Task: estimate the r2SCAN+rVV10 result for PuSBr (Pmmn).
Answer: magnetic moment per atom 0.00 μ_B/atom

Q: What does r2SCAN+U+rVV10 give for Ca3MnBr8 (calcium manganese bromide) (R-3m)?
A: The magnetic moment per atom is 0.00 μ_B/atom.

Q: What does r2SCAN meta-GGA give for LaNiO2 (P4/mmm)?
A: The magnetic moment per atom is 0.00 μ_B/atom.

Experimentally, Fe3O4 (Fd-3m) has a saturation moment per atom of 0.6 μB (0 K).
Q: What does r2SCAN meta-GGA give for Fe3O4 (iron(II,III) oxide) (Imma)?
A: The magnetic moment per atom is 0.57 μ_B/atom.

Q: What does r2SCAN+rVV10 give for FeNb2Se6 (iron niobium selenide) (C2/m)?
A: The magnetic moment per atom is 0.00 μ_B/atom.

Q: What does r2SCAN+U+rVV10 give for CrIrBr6 (C2)?
A: The magnetic moment per atom is 0.38 μ_B/atom.

Task: estimate the r2SCAN+rVV10 result for Cl2 H2 Pa1 (R-3m).
Answer: magnetic moment per atom 0.20 μ_B/atom

Task: estimate the r2SCAN+U result for In1 Ni2 O6 Sb1 (R3).
Answer: magnetic moment per atom 0.00 μ_B/atom

Q: What does r2SCAN+U+rVV10 give for Ni2CoCl6 (nickel cobalt chloride) (C2/m)?
A: The magnetic moment per atom is 0.00 μ_B/atom.

Q: What does r2SCAN meta-GGA give for Y2Fe2O7 (yttrium iron oxide) (Fd-3m)?
A: The magnetic moment per atom is 0.73 μ_B/atom.

Q: What does r2SCAN+U give for MnGa2O4 (Fd-3m)?
A: The magnetic moment per atom is 0.00 μ_B/atom.

Q: What does r2SCAN meta-GGA give for Ba2ScO4 (I4/mmm)?
A: The magnetic moment per atom is 0.14 μ_B/atom.

Task: estimate the r2SCAN meta-GGA result for SrRu2O6 (strontium ruthenium oxide) (P63/mcm).
Answer: magnetic moment per atom 0.00 μ_B/atom

Q: What does r2SCAN+U give for Sn2MoO6 (tin molybdenum oxide) (P42/mnm)?
A: The magnetic moment per atom is 0.00 μ_B/atom.

Q: What does r2SCAN meta-GGA give for Sc6 Si1 Te5 (C2/m)?
A: The magnetic moment per atom is 0.08 μ_B/atom.

Experimentally, Ca3CoRhO6 (R-3c) has a saturation moment per atom of 0.3636 μB (in a saturating field, field-induced saturation magnetisation).
Task: estimate the r2SCAN+U result for Ca3CoRhO6 (calcium cobalt rhodium oxide) (P-1).
Answer: magnetic moment per atom 0.00 μ_B/atom